Computed values

With hybrid DFT (HSE06), we obtain for neutral antisite Hg on the Cd sublattice (site 7 of 7) in Cd7HgS8 (P3m1) (simulation box of 48 atoms) a computed widest gap near the Fermi level of 1.597 eV and a computed gap between filled and empty levels of 1.597 eV. With hybrid DFT (HSE06), we obtain for Zr substituting for V in NaAgV2O4F4 (P2/c) (1 in 8) a computed widest gap near the Fermi level of 1.542 eV, a computed gap between filled and empty levels of 1.363 eV, a net spin moment of the cell of 1 μB and a largest spin moment on one atom of 0.414 μB. With DFT-PBEsol, we obtain for In replacing Cd (site 3 of 3) in Cd5Se3Te2 (I-4m2) (1/15 substitution) (remark: doubtful: it relaxed to a cell whose proportions differ from the given one's by over 8%) a computed widest gap near the Fermi level of 0.249 eV and a computed gap between filled and empty levels of 0.000 eV. When CdSe0.6Te0.4 (hexagonal, P63mc) is measured, the band gap is 1.55 eV (film, optical absorption). With hybrid DFT (HSE06), we obtain for Ra replacing K in KH4F5 (C2/c) (1/4 substitution) a computed widest gap near the Fermi level of 9.257 eV and a computed gap between filled and empty levels of 0.000 eV. With OFR2, we obtain for Mo replacing Mg in magnesium cyanamide (MgCN2) (R-3m) (1/13 substitution) a computed widest gap near the Fermi level of 1.536 eV and a computed gap between filled and empty levels of 0.000 eV. With r2SCAN+rVV10, we obtain for Sb replacing vanadium in scheelite-type lutetium orthovanadate (I41/a) (1/4 substitution) a computed widest gap near the Fermi level of 3.069 eV and a computed gap between filled and empty levels of 3.069 eV. When undoped LuVO4 (I41/amd) is measured, the band gap is 3.79 eV (normal-incidence reflectance maximum). Calculations on Nb replacing Si in tribarium silicate (Ba3SiO5) (I4/mcm) (1/4 substitution) with hybrid DFT (HSE06) yield a computed widest gap near the Fermi level of 3.107 eV, a computed gap between filled and empty levels of 0.554 eV, a net spin moment of the cell of 1 μB and a largest spin moment on one atom of 0.345 μB. With DFT (r2SCAN), we obtain for Cd replacing Al (site 2 of 3) in GaAl2P3 (Pmm2) (1/8 substitution) a computed widest gap near the Fermi level of 1.672 eV and a computed gap between filled and empty levels of 0.000 eV. Calculations on Ba substituting for Rb in Rb2ZrBr6 (I4/m) (1 in 8) with hybrid DFT (HSE06) yield a computed widest gap near the Fermi level of 3.455 eV, a computed gap between filled and empty levels of 0.210 eV, a net spin moment of the cell of 1 μB and a largest spin moment on one atom of 0.158 μB. Calculations on a neutral vacant Ag site in silver phosphate (Ag3PO4) (R3c) (simulation box of 32 atoms) with DFT-PBEsol yield a computed widest gap near the Fermi level of 0.831 eV and a computed gap between filled and empty levels of 0.000 eV. Calculations on a neutral vacant Se site (2-fold site) in Al5As3Se3 (Pm) (simulation box of 33 atoms) with RS-DDH yield a computed widest gap near the Fermi level of 2.092 eV and a computed gap between filled and empty levels of 2.092 eV. Calculations on a neutral vacant Nb site (site 1 of 2) in K3TaNb2O9 (Pm) (simulation box of 30 atoms) with r2SCAN+rVV10 (remark: doubtful: the moment doesn't fit the electron count, so bands are partly filled on this k-mesh) yield a computed widest gap near the Fermi level of 1.335 eV and a computed gap between filled and empty levels of 0.000 eV. Calculations on Ba4PbSn3O12 (Im-3m) with hybrid DFT (HSE06) (remark: doubtful) yield a computed widest gap near the Fermi level of 1.587 eV. Calculations on Ba4AgAuO6 (Cmcm) with hybrid DFT (HSE06) yield a computed widest gap near the Fermi level of 3.066 eV and a computed gap between filled and empty levels of 3.066 eV. Calculations on Pb4S3Se (Cmmm) with r2SCAN+rVV10 yield a computed widest gap near the Fermi level of 0.507 eV and a computed gap between filled and empty levels of 0.507 eV. With DD-RSH-CAM, we obtain for magnesium acetylide (MgC2) (P42/mnm) a computed widest gap near the Fermi level of 4.883 eV and a computed gap between filled and empty levels of 4.883 eV. Calculations on Br replacing C in zinc-blende silicon carbide (12.5% Br-doped) with hybrid DFT (HSE06) yield a computed widest gap near the Fermi level of 1.673 eV and a computed gap between filled and empty levels of 0.000 eV. Experimentally, undoped SiC (3C, F-43m) has a band gap of 2.2 eV (298 K). With optPBE-vdW, we obtain for titanium trisulfide (TiS3) (P21/m) a computed widest gap near the Fermi level of 0.343 eV and a computed gap between filled and empty levels of 0.343 eV. Experiment gives it a band gap of 1.3 eV. With hybrid DFT (HSE06), we obtain for Mg2SiO4 (I-42d) a computed widest gap near the Fermi level of 6.216 eV and a computed gap between filled and empty levels of 6.216 eV. In the lab, Mg2SiO4 (forsterite, Pnma) shows a band gap of 8.4 eV (single crystal). With hybrid DFT (HSE06), we obtain for Mn replacing Cu in wurtzite-stannite MgCu2SiSe4 (1/8 substitution) a computed widest gap near the Fermi level of 1.485 eV, a computed gap between filled and empty levels of 0.188 eV, a net spin moment of the cell of 4 μB and a largest spin moment on one atom of 4.349 μB. Calculations on neutral antisite Ga on the In sublattice (site 2 of 2) in In2GaAl3Sb6 (P1) (simulation box of 36 atoms) with r2SCAN+D4 yield a computed widest gap near the Fermi level of 0.881 eV and a computed gap between filled and empty levels of 0.881 eV. Calculations on Mg replacing Cu in YCuSnS3 (Ama2) (1/6 substitution) with hybrid DFT (HSE06) yield a computed widest gap near the Fermi level of 2.100 eV and a computed gap between filled and empty levels of 0.000 eV. With hybrid DFT (HSE06), we obtain for Cd5HgS3Se3 (P3m1) a computed widest gap near the Fermi level of 1.050 eV and a computed gap between filled and empty levels of 1.050 eV. With vdW-DF, we obtain for Cd replacing Sb in Sn2InSbTe5 (P21) (1/4 substitution) a computed widest gap near the Fermi level of 0.695 eV and a computed gap between filled and empty levels of 0.000 eV.